Comparing methods with experiment: volume

C20H14O2 (P-1)
- experiment: 9.61 Å³/atom (150 K, diffraction)
- experiment: 10.10 Å³/atom (293 K, diffraction)
- calculated, r2SCAN+rVV10: 9.23 Å³/atom

Pr2(C2O4)3·6H2O (P-1)
- experiment: 10.44 Å³/atom (273 K, diffraction)
- calculated, r2SCAN+rVV10: 10.17 Å³/atom

La2WO6 (Pmn21)
- experiment: 15.04 Å³/atom (298 K, diffraction)
- calculated, optB88-vdW: 15.24 Å³/atom
- calculated, r2SCAN meta-GGA: 15.09 Å³/atom
- calculated, DFT (PBEsol): 14.78 Å³/atom
- calculated, MACE-MPA-0 (machine-learned potential): 15.47 Å³/atom
- calculated, HSE06 hybrid DFT: 14.99 Å³/atom

YCd3 (Cmcm)
- experiment: 23.13 Å³/atom (diffraction)
- calculated, r2SCAN meta-GGA: 23.34 Å³/atom
- calculated, DFT (PBEsol): 22.48 Å³/atom
- calculated, r2SCAN+rVV10: 22.89 Å³/atom